Computed values

With DFT-PBEsol, we obtain for AgVF6 (C2/m) (+2% uniaxial strain along [010]) a lowest optical-branch frequency at the BZ center (negative for an imaginary mode) of -32.69 cm^-1. With PBEsol+DMFT, we obtain for monoclinic ordered MnCd$_{0.5}$Hg$_{0.5}$S$_{1.5}$Se$_{0.5}$ (Pm) (using the Zn$_2$CdHgS$_3$Se cell parameters) a largest local d moment surviving at long times in the paramagnet of 4.777 μB and a largest instantaneous d-electron local moment of 4.800 μB. With DFT-HSE06, we obtain for trigonal SrVZnF$_6$ (P312) a largest atomic spin magnetic moment of 2.450 μB. With DFT-PBEsol, we obtain for rhombohedral IGZO (InGaZnO$_4$) (R3m) (under uniaxial strain of +1% in the [0001] direction) (remark: without LO-TO splitting) a highest-frequency Γ mode without LO–TO splitting of 616 cm^-1. With HSE12s, we obtain for rhombohedral AgLaPtAu (R3m) a N(E) within ~0.2 eV of E$_F$ of 0.290 states/eV per atom and an average Fermi velocity of 7.200 10⁵ m/s. With PET-OMAD-S (machine-learned potential), we obtain for orthorhombic Zn$_3$Cu (Pmmm) a cell volume per atom of 13.0 A^3/atom. Calculations on orthorhombic Ti$_6$Cd$_2$Cu (Fmmm) with optPBE-vdW (remark: doubtful: the cell and its end members may not have kept one structure) yield a Ti$_2$Cd–Ti$_2$Cu mixing energy (I4/mmm endmembers as reference) of 35.12 meV atom⁻¹. With DFT-HSE06, we obtain for cubic lithium nitride (Li$_3$N) (Pm$\bar{3}$m) (under uniaxial strain of -1.5% in the [001] direction) a calculated E$_g$ of 1.68 eV. Measurements on unstrained Li3N (hexagonal alpha-Li3N, P6/mmm) find a band gap of 2.18 eV (single crystal, optical measurement). Calculations on cubic K$_3$TaS$_4$ (I$\bar{4}$3m) with DFT (LDA) yield a lowest optical-branch frequency at the BZ center (negative for an imaginary mode) of 63.83 cm^-1. Calculations on tetragonal MoZnAl$_2$ (I4/mmm) with DFT-r2SCAN yield a density of 6.107 g/cm3, a ⟨d$_{NN}$⟩ of 2.660 angstrom, a lattice parameter along the a axis of 3.762 angstrom, a unit-cell edge length c of 8.271 angstrom and an average distance from the Mo site to its 12 nearest neighbors of 2.750 angstrom. With DFT-r2SCAN, we obtain for cubic LaCd$_2$ (Fd$\bar{3}$m) an E$_{form}$ of -0.39 eV atom⁻¹. Calculations on Sr2AgGa3 (P-6m2) with DFT-PBEsol yield a compression modulus of 40 GPa. Calculations on tetragonal Be$_4$CdTe$_5$ (I$\bar{4}$m2) (under uniaxial strain of +1.6% in the [001] direction) with GFN1-xTB (tight binding) (remark: without LO-TO splitting) yield a highest-frequency Γ mode without LO–TO splitting of 631 cm^-1. With rVV10, we obtain for monoclinic Sb$_6$S$_3$Se$_2$Te$_4$ (Cm) (remark: without LO-TO splitting) a highest-frequency Γ mode without LO–TO splitting of 228 cm^-1. With PET-MAD-S 1.6+D3(BJ) (machine-learned potential), we obtain for trigonal ZrSn$_2$S$_3$Se$_3$ (P3m1) (under uniaxial strain of +1.5% in the [11$\bar{2}$0] direction) (remark: without LO-TO splitting) a highest-frequency Γ mode without LO–TO splitting of 332 cm^-1. Calculations on orthorhombic Cd$_4$SnSe$_5$ (Imm2) with DD-r2SCANH yield a calculated E$_g$ of 1.90 eV. Calculations on trigonal Sn$_2$SiC (P3m1) (under uniaxial strain of +2% in the [0001] direction) with DFT-r2SCAN yield a cell volume per atom of 21.7 A^3/atom. With GAM, we obtain for SrRu2O6 (P-31m) (+0.8% biaxial strain in the (10-10) plane) a strain energy of 0.468 meV atom⁻¹ and a ⟨σ$_∥$⟩ (tension positive) of 0.954 GPa. With DFT-HSE06, we obtain for tetragonal Be$_2$CuInS$_4$ (I$\bar{4}$2m) (using the Be$_2$CuGaS$_4$ cell parameters) a calculated min. direct gap of 3.176 eV. Calculations on orthorhombic MnFe$_2$Pb$_3$ (Cmmm) with PET-OMat-S (machine-learned potential) yield a Voigt–Reuss–Hill shear modulus of 25.05 GPa, a Young's modulus E in the Hill approximation of 64.05 GPa, a ν (Hill average) of 0.279, a polycrystalline longitudinal sound velocity of 2.750 km s⁻¹, an isotropic aggregate V$_S$ of 1.524 km s⁻¹ and a Debye temperature from elastic constants of 185.5 K. With HISS, we obtain for orthorhombic CoSn (Cmcm) a cell volume per atom of 16.1 A^3/atom. Calculations on rhombohedral strontium hexafluorogermanate (SrGeF$_6$) (R$\bar{3}$) with DFT-HSE06 yield a calculated min. direct gap of 8.725 eV, a Voigt–Reuss–Hill shear modulus of 10.21 GPa, a Young's modulus E in the Hill approximation of 18.94 GPa, a c$_{11}$ of 18.94 GPa, a c$_{12}$ of -10.14 GPa and a c$_{13}$ of 3.99 GPa. Calculations on orthorhombic CuAl$_5$ (Pmmm) with EAM (force field) yield a Voigt–Reuss–Hill shear modulus of 33.53 GPa, a Young's modulus E in the Hill approximation of 89.50 GPa, a ν (Hill average) of 0.335, a polycrystalline longitudinal sound velocity of 6.251 km s⁻¹, an isotropic aggregate V$_S$ of 3.116 km s⁻¹ and a Debye temperature from elastic constants of 413.9 K. With evGW0@PBEsol, we obtain for triclinic ordered InI$_{0.5}$Cl$_{0.5}$Br$_2$ (P1) a calculated min. direct gap of 4.214 eV. With r2SCAN+rVV10, we obtain for hexagonal AgTi$_4$SnC$_2$ (P$\bar{6}$m2) a N(E) within ~0.2 eV of E$_F$ of 0.573 states/eV per atom. Calculations on rhombohedral Na$_2$SrGeCl$_6$ (R3) (using the Ag$_2$SrGeCl$_6$ cell parameters) with DFT-r2SCAN yield a lowest optical-branch frequency at the BZ center (negative for an imaginary mode) of 71.59 cm^-1, a mean high-frequency relative permittivity of 3.036, a n$_∞$ (orientational average) of 1.742 and a birefringence Δn (n$_e$ − n$_o$) of -0.003. With SCAN, we obtain for aluminum (Al) a N(E) within ~0.2 eV of E$_F$ of 0.370 states/eV per atom and an average Fermi velocity of 15.26 10⁵ m/s. With evGW0@PBEsol, we obtain for tetragonal RbKS (P4$_2$/mmc) a calculated min. direct gap of 3.941 eV. With rVV10, we obtain for trigonal W$_3$Se$_2$Te$_4$ (P3m1) a calculated min. direct gap of 0.375 eV. With DFT-HSE06, we obtain for cubic CdLa$_3$O (Pm$\bar{3}$m) (under uniaxial strain of +2% in the [110] direction) (remark: without LO-TO splitting) a highest-frequency Γ mode without LO–TO splitting of 338 cm^-1. Calculations on rhombohedral ordered Sc$_{0.5}$In$_{0.5}$N (R3m) (under uniaxial strain of +1.5% in the [0001] direction) with DFT-r2SCAN yield a lattice parameter along the a axis of 3.493 angstrom, a unit-cell edge length c of 17.24 angstrom, a density of 5.135 g/cm3, a ⟨d$_{NN}$⟩ of 2.126 angstrom, a shortest bond length from Sc to its first coordination sphere of 2.107 angstrom and a first-shell Sc bond distance (max.) of 2.120 angstrom. With DFT-r2SCAN, we obtain for orthorhombic Cu$_2$TiTe$_3$ (Imm2) a lowest optical-branch frequency at the BZ center (negative for an imaginary mode) of 42.42 cm^-1.